First-principles data

Q: What does PBE give for PbAs2S4 (Pnma) (under 2 GPa pressure)?
A: The first-shell S bond distance (max.) is 2.522 Å and the volumetric strain is -7.365 %.

Q: What does HSEsol give for a sheet of Hf3SnS8?
A: The computed band gap is 0.84 eV.

Q: What does PBEsol give for gallium scandium nitride (GaSc4N5) (I4/m) (using the InSc4N5 cell parameters)?
A: The computed band gap is 0.58 eV.

Task: estimate the GFN1-xTB (tight binding) result for GaB5N6 (P-62m) ((11-20) biaxial strain, ε = -2.4%) (remark: doubtful: it relaxed to a cell whose proportions differ from the given one's by over 8%).
Answer: electron effective mass m* 1.22 m₀

Q: What does PBEsol give for Co2YSi2 (I4/mmm) (on the lattice of Co2HfSi2)?
A: The computed band gap is 0.00 eV.

Q: What does PBE give for AuAg9In2 (Cmmm) (+1.2% biaxial strain in the (001) plane)?
A: The cell length a is 6.013 Å, the b-axis length is 18.05 Å, the c lattice constant is 4.131 Å, the theoretical density is 10.35 g/cm³, the mean nearest-neighbour distance is 2.954 Å and the shortest center-to-vertex distance in the Au coordination polyhedron is 2.936 Å.

Task: estimate the PBEsol result for cubic BaTiO3 (Pm-3m) (at 4.5 GPa).
Answer: average volume per atom 12.3 Å^3/atom
Experiment gives BaTiO3 (Pm-3m) at ambient pressure a volume of 13.14 Å³/atom (298 K, diffraction).

Q: What does PBE give for manganese nickel nitride (Mn3NiN) (Pm-3m)?
A: The computed band gap is 0.00 eV.